Simulation summary

We ran PET-MAD-S 1.6 (machine-learned potential) on neutral Bi on the Cu site in intermetallic Cu2SnBi (P-6m2, hexagonal) (32-atom cell, from the pure elements) and found that its defect formation energy is 1.63 eV. We ran GGA-PBE on a (001)-oriented surface of CoPtSi2 (cobalt platinum silicide) (P2_1, monoclinic) (4.8 Å film) and found that its surface energy γ is 0.75 J/m². We ran SCAN on YLuAl2O6 (yttrium lutetium aluminum oxide) (R32, rhombohedral) and found that its average volume per atom is 9.9 Å³/atom. When a (010)-oriented surface of Y2Mn2AlSb (yttrium manganese aluminum antimonide) (Amm2, orthorhombic) (3.9 Å film) is calculated with GGA-PBEsol, the magnetization M is 1.08 μB/atom. When ordered PbS0.2Se0.8(010) (Immm, orthorhombic) (12.4 Å film) is calculated with GGA-PBE, the computed min. direct gap is 1.068 eV. When Co substituting for Fe in epsilon-FeSi (P213) (1 in 16) is calculated with r²SCAN (remark: doubtful: the cells may be in different spin or electronic states, so their differences needn't come from the stated change), the unit cell dimension a is 4.433 Å, the doped-site bond distance d_avg, averaged over the 13 nearest neighbours is 2.533 Å and the per-atom volume change ΔV/V0 is 1.950 %. When GeSe (Pnma) is measured, the electron affinity is 4.27 eV (ionisation energy less the band gap). We ran rev-vdW-DF2 on an ultrathin sheet of alpha-GeSe (3 layers) and found that its electron affinity χ is 3.83 eV. We ran PBE+D3 on an ultrathin sheet of AlGa5Se6 (aluminum gallium selenide) (remark: doubtful) and found that its VBM depth below vacuum is 5.68 eV. We ran GGA-PBE on Sn3CGe2 (P3m1) (remark: doubtful: it includes the strain energy of another functional's geometry) and found that its formation energy from the elements is 0.49 eV/atom. We ran r²SCAN on ordered ZnS0.8Se0.2 (Imm2, orthorhombic) and found that its formation energy from the elements is -0.95 eV/atom. When rock-salt PbSe(001) (9.3 Å film) is calculated with SevenNet-l3i5 (machine-learned potential), the surface energy γ is 0.22 J/m². We ran PET-OMAD-S (machine-learned potential) on InGaAlAs3 (Imm2) and found that its lowest optical phonon frequency at Γ (imaginary shown as negative) is 53.35 cm-1. We ran GGA-PBEsol on a (11-20)-oriented surface of InF3 (indium fluoride) (R-3c, rhombohedral) (8.1 Å film) and found that its VBM depth below vacuum is 9.58 eV. When a (11-20)-oriented surface of Nb4C3 (niobium carbide) (R3m, rhombohedral) (7.8 Å film) is calculated with GGA-PBEsol, the surface energy γ is 3.46 J/m². In experiments on Te (A8, P3121), the work function is 4.73 eV (thermionic). We ran MS2 on trigonal Te(0001) (7.9 Å film) and found that its work function Φ is 4.69 eV. When an ultrathin sheet of ordered AlSe0.5S0.5 (P-3m1, trigonal) (3 layers) is calculated with PET-OMAD-S+D3(BJ) (machine-learned potential), the cleavage energy Ecl is 0.44 J/m². We ran GGA-PBEsol on intermetallic NiCu2Al(110) (F-43m, cubic) (6.0 Å film) and found that its surface energy γ is 1.82 J/m². When the (11-20) surface of NiPt (R-3m) (5.4 Å film) is calculated with GGA-PBEsol, the mean density of states in a window of roughly ±0.2 eV centred on EF is 1.829 states/eV per atom, the spin polarization near the Fermi level is -68.21 % and the largest atomic spin magnetic moment is 0.904 μ_B. When the neutral Te vacancy (6-fold site) in a sheet of GeBi2Se2Te2 (28-atom cell) is calculated with GGA-PBE, the thickness d from the bottommost to the topmost atom is 10.93 Å, the mean outward relaxation of the nearest neighbours around the defect is -0.079 Å and the largest displacement of a host atom is 0.326 Å. When a N substitutional on S in ordered NbS0.5Se1.5 (P3m1, trigonal) (1 in 4) is calculated with MACE-MPA-0 (machine-learned potential) (remark: doubtful: it includes the strain energy of another functional's geometry), the substitutional energy is 1.51 eV. When an Au substitutional on Pt in PtPd2NiSi2 (platinum palladium nickel silicide) (P-4m2, tetragonal) (1 in 4) is calculated with GGA-PBEsol, the substitutional energy is 1.35 eV. When SnSi3CGe3(010) (Cm, monoclinic) (9.6 Å film) is calculated with GGA-PBEsol, the surface energy γ is 1.16 J/m². When Ga3PAsSb (P3m1, trigonal) is calculated with DFT-LDA, the mean density of states in a window of roughly ±0.4 eV centred on EF is 0.052 states/eV per atom. We ran PET-OMAD-S+D3(BJ) (machine-learned potential) on a (010)-oriented surface of sinoite (Si2N2O) (5.5 Å film) and found that its surface energy γ is 2.38 J/m². We ran PBE+D3(BJ) on PtSeTe (P3m1) and found that its average volume per atom is 21.9 Å³/atom. We ran PET-OMat-S (machine-learned potential) on a neutral N vacancy (next to 2 Sn and 4 Ti) in Ti5SnN6 (C2/m) (24-atom cell, from the pure elements) and found that its defect formation energy is 0.91 eV. When the neutral Zr vacancy (site 3 of 3) in ordered Hf0.25Zr0.75O2 (P1, triclinic) (36-atom cell) is calculated with GGA-PBE, the net spin magnetisation per cell is 4 μ_B and the largest atomic spin magnetic moment is 0.671 μ_B. We ran GFN1-xTB (tight binding) on a Sn substitutional on Ti (next to 3 S and 3 Se) in Ti3SeS2 (Cm, monoclinic) (1 in 18) and found that its mean density of states in a window of roughly ±0.4 eV centred on EF is 2.436 states/eV per atom. We ran r²SCAN on WZrSi2 (tungsten zirconium silicide) (Pmc2_1, orthorhombic) and found that its average volume per atom is 15.7 Å³/atom. We ran r²SCAN+D4 on neutral interstitial H in Al4N3P (P-43m, cubic) (64-atom cell, from the pure elements) and found that its defect formation energy is 0.09 eV. When AgInBr4 (P21/c) is calculated with r²SCAN, the average volume per atom is 29.4 Å³/atom. We ran PBE+D3(BJ) on an ultrathin sheet of SnPtS2Se2 (Pm, monoclinic) (3 layers) (remark: doubtful) and found that its electron affinity χ is 5.37 eV.